r²SCAN+rVV10 run on Y₆ScInN₈ [#12], +2.25% uniaxial deformation along [001] finished: hole eff. mass (directional harmonic avg.) = 0.526 m_e
DFT (LDA) run on BaS [P63/mmc], started as NiAs type finished: static k value = 15.0; vs experiment: BaS (Fm-3m): static permittivity 11.3
PET-MAD-S 1.6 (machine-learned potential) run on GeSi₄C₅ [#82] finished: frequency of the lowest Γ-point optical mode (negative values denote imaginary frequencies) = 278.6 1/cm
MACE-MPA-0 (machine-learned potential) run on TaTi₂Co₈Ni [#25] finished: arithmetic mean of the Voigt and Reuss shear moduli = 98.46 GPa, polycrystalline Young's modulus (Hill) = 254.8 GPa, isotropic Poisson ratio (VRH) = 0.294, polycrystalline longitudinal sound velocity = 5.994 km/s, S-wave velocity of the polycrystalline material = 3.237 km/s, Debye temperature from elastic wave velocities = 471.4 K
PET-MAD-S 1.6 (machine-learned potential) run on cubic BiO₂ finished: bulk modulus B = 111 GPa
SevenNet-l3i5+D3(BJ) (machine-learned potential) run on wurtzite CdTe [#186] finished: atomic volume = 34.8 A^3/atom; vs experiment: CdTe (F-43m): volume 34.01 Å³/atom (diffraction)
r²SCAN+D3(BJ) run on PtTe₂ [#164], +3% uniaxial deformation along [0001] (remark: without LO-TO splitting) finished: highest phonon wavenumber at q = 0 (without LO–TO splitting) = 171 1/cm
DFT-r2SCAN run on In3GaSbP3 [R3m], -1.5% biaxial strain in the (0001) plane, other dimensions held finished: calculated VBM–CBM gap = 0.46 eV
PET-OMat-S (machine-learned potential) run on YAH (YAlO₃), ε_biax = +3% in the (11-20) plane finished: atomic volume = 12.4 A^3/atom; vs experiment: unstrained YAlO3 (P63/mmc): volume 12.34 Å³/atom (diffraction)
LAK run on VAl [#187] finished: ΔEf = -0.25 eV per atom
DFT-PBEsol run on Ag₂BiSb [#187] finished: calculated VBM–CBM gap = 0.00 eV
DFT-PBEsol run on L10 PdZn [P4/mmm] finished: ΔEf = -0.57 eV per atom
DFT-PBEsol run on HfZrB2 [Pmc21] finished: atomic volume = 13.0 A^3/atom
DFT-PBEsol run on InSc₂N₃ [#156] finished: electron effective mass m* = 0.27 m_e
WC run on Sb2InP3 [P-6m2] finished: atomic volume = 26.6 A^3/atom
DFT-PBEsol run on TiVO4, sheet finished: work function Φ = 6.29 eV
DFT-PBE run on HfTaPd₂Si₄ [#6], ε_biax = +2% in the (100) plane finished: D(E) averaged from about 0.2 eV below to about 0.2 eV above EF = 0.303 states/eV per atom, strain energy = 7.895 meV per atom, mean biaxial stress (tension positive) = 3.846 GPa
PBE+D3(BJ) run on SrHgPBr [#25], -1% uniaxial deformation along [010] (remark: doubtful) finished: static k value = 13.0
DFT-PBEsol run on NbTi3Si8 [Pmm2], +1% uniaxial strain along [100] finished: longest Si–X distance (X = first-shell neighbor) = 3.073 Å, average transverse strain = -0.277 %
DFT-PBEsol run on SnGeSi₂O₈ [#47], ε_biax = +2% in the (001) plane finished: longest Si–X distance (X = first-shell neighbor) = 1.927 Å, εzz (z normal to the (001) plane) = -0.580 %
PET-OMAD-S+D3(BJ) (machine-learned potential) run on NaLiH2 [P4/mmm], -1% biaxial strain in the (001) plane finished: strain energy = 0.564 meV per atom, mean biaxial stress (tension positive) = -0.896 GPa
DFT-r2SCAN run on Ta [Im-3m] finished: elastic stiffness coefficient c44 = 77.11 GPa, isotropic Poisson ratio (VRH) = 0.351, polycrystalline longitudinal sound velocity = 4.182 km/s, S-wave velocity of the polycrystalline material = 2.006 km/s, Debye temperature from elastic wave velocities = 255.5 K; vs experiment: C44 82.55 GPa (cubic, single crystal, 298 K), Poisson's ratio 0.35 (bcc, soft annealed), longitudinal speed of sound 4.16 km/s (300 K, Hill average of single-crystal elastic constants), transverse speed of sound 2036 m/s, or 2.036 km/s (293 K), Debye temperature 230 K (bcc, calorimetric)
DFT (LDA) run on Mg₃ZnO₄ [#123], under an applied pressure of 5 GPa finished: calculated VBM–CBM gap = 3.04 eV
DFT-PBEsol run on AlSc₂N₃ [#71] finished: calculated minimum direct band gap = 1.507 eV
SevenNet-0 (machine-learned potential) run on Tl₂MnGeTe₄ [#121], ε_biax = +1.2% in the (001) plane finished: strain energy = 0.995 meV per atom, mean biaxial stress (tension positive) = 0.403 GPa
r²SCAN+rVV10 run on PbMgS₂ [#156] finished: atomic volume = 27.8 A^3/atom
DFT-PBE run on Pb₂ZrTiO₆ [#25] finished: atomic volume = 14.0 A^3/atom
PET-OMat-S (machine-learned potential) run on FeCo₉ [#38] finished: frequency of the lowest Γ-point optical mode (negative values denote imaginary frequencies) = 85.08 1/cm
MS2 run on ScVB₄ [#47] (remark: doubtful: it includes the strain energy of another functional's geometry) finished: ΔEf = -0.80 eV per atom
DFT-PBE run on MnFe2Ni2 [P4/mmm], -2.25% uniaxial strain along [001], other dimensions held (remark: doubtful) finished: total magnetic moment per atom = 1.14 Bohr magnetons per atom
PET-MAD-S 1.6 (machine-learned potential) run on Sc₄In₃YN₈ [#6] finished: atomic volume = 12.2 A^3/atom
MACE-MPA-0 (machine-learned potential) run on TiPt3Si3Ge [Pm] finished: arithmetic mean of the Voigt and Reuss shear moduli = 50.31 GPa, polycrystalline Young's modulus (Hill) = 135.1 GPa